DFT results

formula  symmetry  case  functional  remark  result  experiment
In<sub>4</sub>Ga<sub>4</sub>As<sub>3</sub>P<sub>5</sub>  Amm2  -  PET-OMAD-S+D3(BJ) (machine-learned potential)  -  bulk elastic modulus 70 GPa  -
Al<sub>4</sub>P<sub>3</sub>N  P-43m  Ge<sub>P</sub>, 1 out of 12  MACE-MPA-0 (machine-learned potential)  -  substitution energy 1.81 eV  -
SnGe2C3  Imm2  (010) surface, 20.0 Å film, hydrogen-capped  PBEsol  -  conduction band minimum below the vacuum level 2.77 eV  -
Hf<sub>3</sub>ZrSe<sub>4</sub>Te<sub>4</sub>  -  isolated sheet  PBE  -  calculated VBM–CBM gap 0.00 eV  -
KLiAgI<sub>3</sub>  Pmm2  K<sub>Ag</sub><sup>0</sup>, 24-atom supercell  HSE06@PBE  -  calculated largest gap near E<sub>F</sub> 3.798 eV; calculated occupied-unoccupied gap 3.798 eV  -
ordered Zr<sub>0.25</sub>Ti<sub>0.75</sub>N  Pm-3m  Ti<sub>Zr</sub><sup>0</sup>, 32 atoms per supercell, pure elements as reference  PET-MAD-S 1.6 (machine-learned potential)  -  E<sub>form</sub> -0.50 eV  -
ordered PtGe<sub>0.5</sub>Si<sub>0.5</sub>  Pmma  -  LDA  doubtful: it includes the strain energy of another functional's geometry  E<sub>form</sub> -0.46 eV per atom  -
HfZr3Nb4N8  P-6m2  -  r2SCAN  -  V/N 11.2 Å^3/atom  -
GaAlAsSb  P3m1  Ti<sub>Al</sub>, 1 out of 9  HSE06  -  total spin magnetic moment of the cell 1 μB; largest local spin magnetic moment μ<sub>spin</sub> 0.045 μB  -
TiSi  -  (010) thin film, approximately 8 Å thick, with Zr on the outermost Ti sites  PBE  -  density of electronic states g(E) within roughly 0.2 eV on either side of the Fermi level 0.687 states/eV per atom  -
Au  Fm-3m  -  LDA  -  V/N 16.8 Å^3/atom  volume = 16.88 Å³/atom (293 K, diffraction)
CoPtAl<sub>2</sub>  P4/mmm  -  PBEsol  -  density of electronic states g(E) within roughly 0.4 eV on either side of the Fermi level 0.436 states/eV per atom; spin polarization near the Fermi level 5.13 %; largest local spin magnetic moment μ<sub>spin</sub> 0.700 μB  -
ThPd<sub>2</sub>Si<sub>2</sub>  -  (100) thin film, approximately 10 Å thick, with Mn on the outermost Pd sites  LDA  -  work function 4.20 eV  -
antiperovskite Sc3InC  Pm-3m  -  PBE  -  highest phonon frequency at q = 0 for the cell used in the calculation 517.4 cm-1  -
YLuV<sub>2</sub>O<sub>8</sub>  I-4  -  PBE  -  E<sub>form</sub> -3.02 eV per atom  -
Li<sub>2</sub>TaNbO<sub>6</sub>  R-3  -  MACE-MPA-0 (machine-learned potential)  without LO-TO splitting  maximum zone-center phonon frequency (no LO-TO splitting) 883 cm-1  -